DFT results

1. rhombohedral LaSTeTl (R3m): optB88-vdW average volume per atom 33 Å³/atom
2. trigonal C4Cr2MoSi (P3m1): HSE06 (remark: doubtful) average volume per atom 12 Å³/atom
3. cubic BInTi3 (Pm-3m): r2SCAN average volume per atom 16 Å³/atom
4. rhombohedral BiKSe2 (R3m), 3 GPa: PBEsol average volume per atom 28 Å³/atom; vs experimental value: BiKSe2 (R-3m) at ambient pressure: volume = 30.22 Å³/atom (298 K, diffraction)
5. tetragonal Co2Sc3Sn (P4/mmm): r2SCAN (remark: doubtful: it relaxed to a cell whose proportions differ from the given one's by over 8%) average volume per atom 18 Å³/atom
6. orthorhombic CrPdPt4 (Pmmm): r²SCAN+rVV10 average volume per atom 15 Å³/atom
7. tetragonal CaLiN (P42/mmc): r²SCAN+rVV10 average volume per atom 15 Å³/atom
8. orthorhombic CdS (Pmmn): PET-OMat-S (machine-learned potential) average volume per atom 29 Å³/atom; vs experimental value: CdS (F-43m): volume = 24.81 Å³/atom (diffraction)